Simulation summary

When Zn3BeS3Se in R3m, rhombohedral is calculated with DFT (PBEsol) (remark: without LO-TO splitting), the top zone-centre optical mode is 591 cm-1.

When the (110) surface of MoGeSi in I4mm, tetragonal (11.5 Å film) is calculated with PBE+D2, the vacuum work function is 4.18 eV.

We ran DFT (PBEsol) on a C dopant on a N site in Zn3Ti3N in Fd-3m, cubic (1 in 4) and found that its DOS within ~0.4 eV of E_F is 0.717 states/eV per atom.

We ran DFT (PBE) on a Pb dopant on an Al site in Al4CuPt in I422, tetragonal (1 in 16) and found that its lattice parameter along the a axis is 6.193 angstrom, its lattice parameter c is 5.063 angstrom, its average distance from the impurity site to the 15 nearest atoms is 3.134 angstrom and its change in average atomic volume is 3.284 %.

When a (010) film of Zr3RuW2Si3 (about 12 Å thick ({10-10} on the underlying hexagonal axes), with C for the outermost Si) is calculated with revPBE, the calculated bandgap energy is 0.00 eV.

We ran HSE06@PBE on the (11-20) surface of ordered In0.5Al0.5N in R3m, rhombohedral (5.0 Å film) and found that its calculated min. direct gap is 1.562 eV. In experiments on In0.5Al0.5N (alloy, wurtzite, P63mc), the optical gap is 2.56 eV (film, sputtered on sapphire, degenerate n-type 10^20-10^21 cm-3, Burstein-Moss shifted).

We ran DFT (PBE) on WGeSi in I4mm, tetragonal and found that its atomic volume is 14.6 Å^3/atom.

When FeNi in P2/m, monoclinic is calculated with DFT (PBE), the smallest interatomic separation is 2.488 angstrom.

When ordered Hf0.5Zr0.5Cl4 in P2, monoclinic is calculated with PBE+D3(BJ) (remark: doubtful), the atomic volume is 27.4 Å^3/atom.

We ran hybrid DFT (HSE06) on the (11-20) surface of Pb4CdSTe4 in R3m (8.8 Å film) and found that its EA is 3.56 eV.

We ran DFT (PBEsol) on Co2SrP2 in I4/mmm, tetragonal and found that its atomic volume is 15.9 Å^3/atom. Experimentally, it has a volume of 16.71 Å³/atom (diffraction).

We ran rVV10 on PbSnGe2F8 in P1, triclinic (remark: doubtful: the cell and its end members may not have kept one structure) and found that its excess enthalpy over a mechanical mixture of P21 SnGeF4 and P21 PbGeF4 is 1.368 meV/atom.

We ran optB88-vdW on a Bi dopant on a Te site (next to 3 Zr) in ordered Hf0.5Zr0.5SeTe in P3m1, trigonal (12.5% Bi) and found that its DOS within ~0.4 eV of E_F is 0.280 states/eV per atom.

We ran MACE-MPA-0+D3(BJ) (machine-learned potential) on a neutral N vacancy (site 1 of 8) in GeSi5N8 in Pm (28-atom cell, from the pure elements) and found that its energy of formation is 3.83 eV.

We ran DFT (PBE) on the (010) surface of ordered Ge0.5Sn0.5O2 in Cmmm, orthorhombic (13.3 Å film) and found that its ionization potential is 7.43 eV.

We ran PBE+D3(BJ) on an isolated sheet of Zn2PBr in R3m, rhombohedral (2 layers) and found that its cleavage energy is 0.31 J/m2.

We ran DFT (PBE) on a Cl dopant on a B site in YB2C2 in C2/m, monoclinic (1 in 12) and found that its lattice parameter along the a axis is 7.529 angstrom, its b-axis lattice constant is 7.791 angstrom, its lattice parameter c is 3.702 angstrom, its average distance from the impurity site to the 3 nearest atoms is 2.268 angstrom and its change in average atomic volume is 6.062 %.

We ran DFT-LDA on the (111) surface of ferrite (Fe) (8.2 Å film) and found that its net spin moment is 2.46 μB/atom.

When TiNb2MoN4 in P-3m1 is calculated with PET-MAD-S 1.6 (machine-learned potential), the bulk modulus K is 266 GPa.

When a neutral Zr vacancy (next to 6 S) in ZrSSe in P-6m2 (24-atom cell) is calculated with PBE+D3(BJ), the mean outward NN displacement Δr around the defect is -0.441 angstrom and the largest displacement of a host atom is 0.502 angstrom.

We ran DFT (PBE) on ordered Ge1.5Si1.5N4 in R-3m, rhombohedral and found that its lattice parameter along the a axis is 5.695 angstrom and its lattice parameter c is 13.95 angstrom.

When Te substituting for As in zinc-blende AlAs in F-43m (1 in 16) is calculated with DFT (PBE) (remark: doubtful), the total spin magnetic moment of the cell is 0.185 μ_B and the largest local spin magnetic moment μ_spin is 0.003 μ_B.

When an isolated sheet of GeBi2Se4 in R3m, rhombohedral (1 layer) is calculated with LAK (remark: doubtful), the ionization potential is 5.91 eV.

We ran DFT (PBEsol) on the (100) surface of ordered Sc0.75Al0.25N in I4/mmm, tetragonal (11.0 Å film) and found that its ionization potential is 3.67 eV.

We ran HSE06@PBE on rutile HfO2 and found that its calculated bandgap energy is 5.73 eV. Measurements on HfO2 (monoclinic, P21/c) find a band gap of 5.7 eV.

We ran DFT (PBEsol) on a Zn dopant on a Cu site in Cu2O in Pn-3m, cubic (1 in 16) and found that its lattice parameter along the a axis is 4.259 angstrom, its average distance from the impurity site to the 2 nearest atoms is 1.968 angstrom and its change in average atomic volume is 0.798 %.

We ran r²SCAN+rVV10 on an isolated sheet of CdI2-type HfS2 (1 layer) and found that its enthalpy of formation is -1.82 eV/atom.

We ran rigid-ion Morse (force field) on ZnMg2SiO5 in Cmme, orthorhombic and found that its Debye temperature from elastic constants is 655.4 K.

When the (010) surface of ordered Zr0.5Ti0.5Si in Pmc2_1, orthorhombic (15.3 Å film) is calculated with DFT-LDA, the DOS within ~0.2 eV of E_F is 0.612 states/eV per atom.

When the (11-20) surface of WSiC2 in P3m1, trigonal (7.7 Å film) is calculated with r²SCAN+rVV10, the EA is 4.69 eV.

When chalcopyrite AlCuSe2 is calculated with PET-MAD-S 1.6+D3(BJ) (machine-learned potential), the enthalpy of formation is -0.73 eV/atom.

We ran DFT (r2SCAN) on neutral interstitial O in ordered Ge0.5SiSn0.5C in P3m1, trigonal (24-atom cell) and found that its DOS within ~0.4 eV of E_F is 0.079 states/eV per atom.